First-principles data

crystal  symmetry  method  remark  result  measured
tetragonal KBa<sub>2</sub>AgO<sub>4</sub>  I4/mmm  G0W0 with the Bethe-Salpeter equation (from r²SCAN)  -  calculated optical band gap (G0W0-BSE) 2.46 eV; lowest direct excitonic transition energy from G₀W₀ and the Bethe–Salpeter equation 2.46 eV; E<sub>b</sub> (lowest singlet exciton, G0W0 QP levels) 1.29 eV  -
orthorhombic Cs<sub>2</sub>Se<sub>3</sub>  Cmc2<sub>1</sub>  G0W0 with the Bethe-Salpeter equation (from r²SCAN)  -  calculated optical band gap (G0W0-BSE) 1.78 eV; lowest direct excitonic transition energy from G₀W₀ and the Bethe–Salpeter equation 1.84 eV; calculated binding energy of the exciton associated with the optical gap 0.50 eV  -
triclinic K<sub>2</sub>In<sub>2</sub>Al<sub>3</sub>F<sub>13</sub>  P-1  G0W0 with the Bethe-Salpeter equation (from r²SCAN)  estimated for the indirect exciton, with the direct one at 3.42 eV  calculated optical band gap (G0W0-BSE) 3.32 eV  -
monoclinic Na<sub>2</sub>TeO<sub>3</sub>  P2<sub>1</sub>/c  G0W0 with the Bethe-Salpeter equation (from r²SCAN)  -  calculated optical band gap (G0W0-BSE) 4.77 eV; lowest direct excitonic transition energy from G₀W₀ and the Bethe–Salpeter equation 4.82 eV; calculated binding energy of the exciton associated with the optical gap 0.67 eV  -
orthorhombic Cs<sub>2</sub>WO<sub>4</sub>  Pnma  G0W0 with the Bethe-Salpeter equation (from r²SCAN)  -  calculated optical band gap (G0W0-BSE) 5.76 eV; lowest direct excitonic transition energy from G₀W₀ and the Bethe–Salpeter equation 5.76 eV; calculated binding energy of the exciton associated with the optical gap 1.84 eV  -
monoclinic La<sub>2</sub>TiO<sub>3</sub>S<sub>2</sub>  Cm  G0W0 with the Bethe-Salpeter equation (from r²SCAN)  estimated for the indirect exciton, with the direct one at 3.16 eV  calculated optical band gap (G0W0-BSE) 3.01 eV  -
cubic Na<sub>6</sub>HSe<sub>2</sub>F  Fm-3m  G0W0 with the Bethe-Salpeter equation (from r²SCAN)  estimated for the indirect exciton, with the direct one at 4.87 eV  calculated optical band gap (G0W0-BSE) 4.64 eV  -
tetragonal Li<sub>2</sub>BaSnS<sub>4</sub>  I-42m  G0W0 with the Bethe-Salpeter equation (from r²SCAN)  -  calculated optical band gap (G0W0-BSE) 3.97 eV; lowest direct excitonic transition energy from G₀W₀ and the Bethe–Salpeter equation 3.97 eV; calculated binding energy of the exciton associated with the optical gap 0.37 eV  band gap 3.07 eV (tetragonal)
monoclinic Sr<sub>4</sub>Al<sub>6</sub>O<sub>11</sub>Te  Cm  G0W0 with the Bethe-Salpeter equation (from r²SCAN)  estimated for the indirect exciton, with the direct one at 4.03 eV  calculated optical band gap (G0W0-BSE) 3.62 eV  -
trigonal Li<sub>2</sub>Mg<sub>5</sub>Ge<sub>2</sub>Te<sub>8</sub>  P-3m1  G0W0 with the Wannier-Mott model (from r²SCAN)  estimated for the indirect exciton, with the direct one at 1.86 eV, and with the binding by the Wannier-Mott model  calculated optical band gap (G0W0-BSE) 1.66 eV  -
Cs2LiVO4  Cmc21  G0W0 with the Bethe-Salpeter equation (from r²SCAN)  -  calculated optical band gap (G0W0-BSE) 4.08 eV; lowest direct excitonic transition energy from G₀W₀ and the Bethe–Salpeter equation 4.17 eV; calculated binding energy of the exciton associated with the optical gap 2.68 eV  optical gap 3.7 eV (at an unstated temperature, by diffuse reflectance, on a polycrystalline sample)
paratellurite (TeO<sub>2</sub>)  -  G0W0 with the Bethe-Salpeter equation (from r²SCAN)  -  calculated optical band gap (G0W0-BSE) 4.11 eV; lowest direct excitonic transition energy from G₀W₀ and the Bethe–Salpeter equation 4.18 eV; calculated binding energy of the exciton associated with the optical gap 0.48 eV  band gap 3.69 eV (powder, 295 K, diffuse reflectance)
rhombohedral Li<sub>2</sub>ZrTeO<sub>6</sub>  R3  G0W0 with the Bethe-Salpeter equation (from r²SCAN)  estimated for the indirect exciton, with the direct one at 5.06 eV  calculated optical band gap (G0W0-BSE) 4.69 eV  band gap 4.06 eV
monoclinic Na<sub>2</sub>MgSiS<sub>4</sub>  Pc  G0W0 with the Bethe-Salpeter equation (from r²SCAN)  estimated for the indirect exciton, with the direct one at 4.94 eV  calculated optical band gap (G0W0-BSE) 4.68 eV  -
orthorhombic TlPb<sub>2</sub>Nb<sub>3</sub>O<sub>10</sub>  Pmc2<sub>1</sub>  G0W0 with the Bethe-Salpeter equation (from r²SCAN)  estimated for the indirect exciton, with the direct one at 3.34 eV  calculated optical band gap (G0W0-BSE) 2.76 eV  -
monoclinic Mg<sub>2</sub>Ga<sub>2</sub>O<sub>5</sub>  C2/m  G0W0 with the Wannier-Mott model (from r²SCAN)  with the binding by the Wannier-Mott model  calculated optical band gap (G0W0-BSE) 4.86 eV  -